With HISS, we obtain for SrCa2In2As4 [C2/m] an average volume per atom of 29 Å³/atom.
With HSE, we obtain for Ti4C [I41/amd] an average volume per atom of 14 Å³/atom.
Calculations on ordered Ba3.5Ca0.5Cd [P1] with MACE-MPA-0 (machine-learned potential) yield an average volume per atom of 51 Å³/atom.
Calculations on Li2Ba2ZrSe3S2 [C2/m] with PET-OMat-S (machine-learned potential) yield an average volume per atom of 26 Å³/atom.
With PET-MAD-S 1.6 (machine-learned potential), we obtain for LiCaP [P4/nmm] an average volume per atom of 19 Å³/atom.
In the lab, unstrained MnSiO3 (P-1) shows a volume of 11.60 Å³/atom (diffraction). Calculations on MnSiO3 [R-3] (biaxially strained by -0.8% in the (0001) plane) with GGA-PBEsol yield an average volume per atom of 9 Å³/atom.
Calculations on InAl3TeSe3 [Cm] with r²SCAN+D3(BJ) yield an average volume per atom of 28 Å³/atom.
Calculations on Pt4S2Se5Te [P3m1] with rVV10 yield an average volume per atom of 22 Å³/atom.
Calculations on TiNiCu [I4mm] with HSE yield an average volume per atom of 13 Å³/atom.
Calculations on Hf2RuCu [Fm-3m] with HSE yield an average volume per atom of 17 Å³/atom.
With GGA-PBEsol, we obtain for Mg3NSb [Pm-3m] an average volume per atom of 16 Å³/atom.
Calculations on PbSe2 [I4/mcm] (uniaxial [100] strain of -0.75%) with GFN1-xTB (tight binding) yield an average volume per atom of 23 Å³/atom.
Experiment gives In2Ge2O7 (C2/m) a volume of 12.73 Å³/atom (300 K, diffraction). With r²SCAN, we obtain for monoclinic In2Ge2O7 an average volume per atom of 13 Å³/atom.
With r²SCAN, we obtain for Si3C2Ge [I-4m2] an average volume per atom of 13 Å³/atom.
Calculations on AuSbO4 [I-4] with HSEsol yield an average volume per atom of 15 Å³/atom.
Calculations on Cd2Zn3SSe4 [R3m] with PET-OMat-S+D3(BJ) (machine-learned potential) yield an average volume per atom of 24 Å³/atom.
Calculations on LaZnSi [P-6m2] (biaxially strained by +3% in the (0001) plane) with GGA-PBEsol yield an average volume per atom of 23 Å³/atom.
With GGA-PBEsol, we obtain for CoCrO3 [R-3] an average volume per atom of 9 Å³/atom.
Calculations on La5Ag [P4/mmm] with HSE12s yield an average volume per atom of 36 Å³/atom.
With r²SCAN, we obtain for CaYSeS [R3m] an average volume per atom of 23 Å³/atom.
As measured, unstrained KTaO3 (Pm-3m) has a volume of 12.69 Å³/atom (298 K, diffraction). Calculations on KTaO3 [Pm-3m] (+2.4% uniaxial strain along [001]) with LAK yield an average volume per atom of 13 Å³/atom.
With SCAN+rVV10, we obtain for SnMoS3Te [P3m1] (under 4 GPa) an average volume per atom of 20 Å³/atom.
With r²SCAN+rVV10, we obtain for In4BP3Sb2 [Cm] an average volume per atom of 25 Å³/atom.
With GGA-PBEsol, we obtain for MgZn3S2Se2 [R3m] an average volume per atom of 22 Å³/atom.